First-principles data

Task: estimate the MACE-MPA-0 (machine-learned potential) result for calcium metaniobate (CaNb$_{2}$O$_{6}$) (space group C2/m, monoclinic).
Answer: volume 14.4 Å³ per atom
As measured, CaNb2O6 (Pbcn) has a volume of 12.41 Å³/atom (diffraction).